Calculated properties

Q: What does SevenNet-l3i5 (machine-learned potential) give for tetragonal Fe5Co4Pt2Ni3 [P4mm, #99] (-3% uniaxial strain along [001]) (remark: doubtful: it relaxed to a cell whose proportions differ from the given one's by over 8%)?
A: The ΔE vs. the undeformed cell is 1.003 meV/atom and the σ_uniaxial (tensile > 0) is -0.787 GPa.

Q: What does rev-vdW-DF2 give for monoclinic HfZrCl8 [P2, #3] (-1.5% biaxial strain in the (001) plane)?
A: The effective mass of electrons is 3.67 m_0.

Q: What does PBE give for orthorhombic Cd2Hg3Se2Te3 [Imm2, #44] (+1.5% biaxial strain in the (001) plane)?
A: The V/N is 34.6 Å3/atom.

Q: What does r2SCAN+D3(BJ) give for rhombohedral Li4TaBiNb2O12 [R3, #146] (-1.5% uniaxial strain along [0001])?
A: The effective mass of electrons is 2.37 m_0.

Q: What does PBEsol give for Nb3WO8 [P2/m] (-2% uniaxial strain along [010])?
A: The density of states N(E) averaged over approximately E_F ± 0.4 eV is 0.410 states/eV per atom and the σ_uniaxial (tensile > 0) is -6.552 GPa.

Experiment gives unstrained CsSnI3 (Pnma) a volume of 43.59 Å³/atom (300 K, diffraction).
Q: What does PBEsol give for α-CsSnI3 [Pm-3m, #221] (-2% uniaxial strain along [001])?
A: The V/N is 45.8 Å3/atom.

Q: What does PBE give for tetragonal Hf3ZrC2N2 [P4mm, #99]?
A: The V/N is 12.2 Å3/atom.

Task: estimate the r2SCAN+rVV10 result for rhombohedral CaPbF4 [R-3m, #166].
Answer: m_h* (harmonic average over directions) 4.359 m_0

Task: estimate the GW (G0W0@PBE) result for Pb2HfTiO6 [Imm2].
Answer: calculated lowest direct band-gap energy E_dir 4.177 eV

Q: What does r2SCAN give for tetragonal NbZr3O8 [I4/mmm, #139] (at 4.5 GPa)?
A: The lattice parameter along the a axis is 5.035 Å, the unit-cell parameter c is 10.06 Å, the ρ_calc is 6.436 g/cm³, the mean nearest-neighbour (NN) spacing is 2.167 Å, the distance from oxygen to the closest atom in its first coordination shell is 2.161 Å and the longest O–X distance (X = first-shell neighbor) is 2.187 Å.

Task: estimate the GFN1-xTB (tight binding) result for In3Ga2As5 [I-4m2] (-1.5% biaxial strain in the (100) plane, other dimensions held).
Answer: ΔE vs. the undeformed cell 4.869 meV/atom and mean in-plane stress (negative in compression) -2.087 GPa

As measured, BN (hexagonal (h-BN), P63/mmc) has a smallest direct gap of 6.45 eV (film, doped, 300 K, photocurrent excitation spectroscopy).
Task: estimate the HSE06 result for h-BN [P63/mmc].
Answer: calculated lowest direct band-gap energy E_dir 4.811 eV

Q: What does HSEsol give for a two-dimensional (2D) nanosheet of In2S3 (on the lattice of Sb2S3)?
A: The calculated lowest direct band-gap energy E_dir is 2.597 eV.

Task: estimate the r2SCAN result for monoclinic SnGeSiS6 [Cc, #9] (-3% biaxial strain in the (001) plane).
Answer: effective mass of electrons 0.59 m_0

Task: estimate the PBEsol result for monoclinic Mg5ZnSe6 [C2/m, #12].
Answer: θ_D from elastic constants 370.8 K

Task: estimate the PET-MAD-S 1.6 (machine-learned potential) result for rhombohedral Nb7Co6 [R-3m, #166] (-2% biaxial strain in the (0001) plane).
Answer: V/N 13.9 Å3/atom

Q: What does r2SCAN give for a two-dimensional (2D) nanosheet of Pb2NBr?
A: The ionization potential (IP) is 5.99 eV.

Task: estimate the LAK result for orthorhombic Pd2GeIn [C222, #21] (remark: doubtful: it includes the strain energy of another functional's geometry).
Answer: ΔH_f -0.11 eV per atom

Experimentally, RuAl (Pm-3m) has a = 2.992 Å (diffraction) and a density of 7.95 g/cm³ (B2).
Q: What does PBE give for B2 RuAl [Pm-3m]?
A: The lattice parameter along the a axis is 3.003 Å, the ρ_calc is 7.853 g/cm³ and the mean nearest-neighbour (NN) spacing is 2.601 Å.

Task: estimate the GFN1-xTB (tight binding) result for rhombohedral GaB4N5 [R3m, #160] (+1% biaxial strain in the (10-10) plane).
Answer: calculated band gap E_g 0.50 eV

Task: estimate the EAM (force field) result for Fe5Co4Pd [P4/m].
Answer: V/N 11.7 Å3/atom

Q: What does rev-vdW-DF2 give for rhombohedral SiC [R-3m, #166]?
A: The density of states N(E) averaged over approximately E_F ± 0.2 eV is 0.137 states/eV per atom.

Task: estimate the PBE result for orthorhombic In8SeSTe6 [Cmm2, #35] (+3% uniaxial strain along [010], other dimensions held).
Answer: ΔE vs. the undeformed cell 2.543 meV/atom and σ_uniaxial (tensile > 0) 0.820 GPa

As measured, BaTiO3 (Amm2) has a refractive index of 2.395 (orthorhombic, at 589 nm, least principal value). As measured, BaTiO3 (tetragonal perovskite, P4mm) has an electronic permittivity of 5.3 (single crystal, ellipsometry).
Task: estimate the PBEsol result for orthorhombic BaTiO3.
Answer: mean electronic dielectric constant ε_∞ 6.133 and n_avg (long-wavelength limit, mean over directions) 2.477